indium gallium aluminum nitride InGaAlN₃ (space group Cm, monoclinic), biaxially strained by +2.4% in the (010) plane, cell otherwise fixed by HSE06@PBE => computed minimum direct band gap 1.866 eV
sodium magnesium selenide Na₂MgSe₂ (space group Ibam, orthorhombic), +2.4% [001] uniaxial strain, lateral dimensions fixed by PBE0 => computed minimum direct band gap 3.745 eV
rock-salt ClCs, +2% [110] uniaxial strain by HSE06 hybrid DFT => computed minimum direct band gap 6.298 eV [experiment: unstrained ClCs (Pm-3m): band gap 8.3 eV]
MgPb2TeO6 (space group Fm-3m) by HSE06@PBE => computed minimum direct band gap 3.941 eV
In2GaAlO6 (space group R3) by MS2 => computed minimum direct band gap 2.555 eV
ordered CdS₀.₂₅Se₀.₂₅Te₀.₅ (space group P3m1, trigonal), +2% [0001] uniaxial strain, lateral dimensions fixed by HSE06 hybrid DFT => computed minimum direct band gap 0.612 eV
lanthanum lutetium oxide LaLuO₃ (space group P3m1, trigonal) by HSE06 hybrid DFT => computed minimum direct band gap 5.935 eV [experiment: LaLuO3 (Pnma): optical gap 5.6 eV (at an unstated temperature, on a single crystal)]
Al₂BrP (space group R3m, rhombohedral), same cell size and shape as Ga₂PBr by GW (G0W0@PBEsol) => computed minimum direct band gap 1.400 eV
Ag₄OS (space group P4̄3m, cubic) by PBE+U => computed minimum direct band gap 0.720 eV
ordered ZnS₀.₄Se₀.₄Te₀.₂ (space group I4̄m2, tetragonal) by HSE03 => computed minimum direct band gap 1.972 eV
Cl₄Cs₆O (space group R3̄c, rhombohedral), -2% (0001) biaxial strain by HSE06 hybrid DFT => computed minimum direct band gap 3.167 eV
tetragonal perovskite O₃PbTi, +0.8% (110) biaxial strain by PBE0 => computed minimum direct band gap 4.481 eV
InVO4 (space group Cmmm) by revPBE => computed minimum direct band gap 0.618 eV
ordered AlP₀.₅As₀.₅ (space group P4̄m2, tetragonal), same cell size and shape as Ga₂PAs by DFT (PBEsol) => computed minimum direct band gap 1.306 eV
CuPt-ordered InAlP2 (space group R3m) by HSE06@PBE => computed minimum direct band gap 2.393 eV [experiment: In0.5Al0.5P (zincblende random alloy, F-43m): smallest direct gap 2.6 eV (film, low-temperature optical absorption)]
SnSi3C4 (space group Amm2), +3% uniaxial strain along [001] by GFN1-xTB (tight binding) => computed minimum direct band gap 1.923 eV
HfSnS4 (space group P-3m1), +0.5% uniaxial strain along [11-20] by DFT (PBE) => computed minimum direct band gap 1.696 eV
GeN₄Si₂ (space group Pm, monoclinic), +3% [010] uniaxial strain, lateral dimensions fixed by HSE06@PBE => computed minimum direct band gap 4.988 eV
HfSiO4 (space group F-43m), at 1.5 GPa by HSE06@PBE => computed minimum direct band gap 6.439 eV
sodium magnesium arsenide NaMgAs (space group P4/nmm, tetragonal), -1.5% [100] uniaxial strain by r2SCAN meta-GGA => computed minimum direct band gap 1.666 eV
ZnO (space group P42/mnm), +1% biaxial strain in the (001) plane by HSE06@PBE => computed minimum direct band gap 2.422 eV [experiment: unstrained ZnO (wurtzite, P63mc): band gap 3.37 eV (bulk)]
tin lanthanum tantalum oxide Sn₂LaTaO₆ (space group C2/m, monoclinic) by HSE06@PBE => computed minimum direct band gap 3.018 eV
rutile O₂Ti (space group P4₂/mnm, tetragonal), -1.2% (001) biaxial strain by r2SCAN meta-GGA => computed minimum direct band gap 2.380 eV [experiment: unstrained O2Ti (rutile, P42/mnm): smallest direct gap 3.2 eV]
kieserite-type H₂MgO₅Se by DFT (PBE) => computed minimum direct band gap 3.699 eV
yttrium scandium aluminum nitride YScAlN₃ (space group P2/c, monoclinic) by rSCAN => computed minimum direct band gap 0.778 eV
ordered Ba₀.₅Sr₀.₂₅Ca₀.₂₅TiO₃ (space group I4/mmm, tetragonal) by PBE0 => computed minimum direct band gap 4.147 eV
sodium platinum hydride Na₂PtH₄ (space group I4/mmm, tetragonal) by HSE06@PBE => computed minimum direct band gap 3.211 eV
S₃SiZn (space group Cc, monoclinic), +3% [001] uniaxial strain by r2SCAN meta-GGA => computed minimum direct band gap 3.058 eV
LiAuCl2 (space group R-3m) by r2SCAN meta-GGA => computed minimum direct band gap 1.943 eV
sodium silver chloride Na₂Ag₃Cl₅ (space group C2/m, monoclinic) by DFT (PBEsol) => computed minimum direct band gap 1.707 eV
gallium nitride GaN, at 3 GPa by r2SCAN meta-GGA => computed minimum direct band gap 2.467 eV [experiment: GaN (P63mc) at ambient pressure: band gap 3.39 eV (300 K)]
chalcopyrite GaLiTe₂ (space group I4̄2d, tetragonal) by HSE06 hybrid DFT => computed minimum direct band gap 2.366 eV [experiment: band gap 2.31 eV (chalcopyrite)]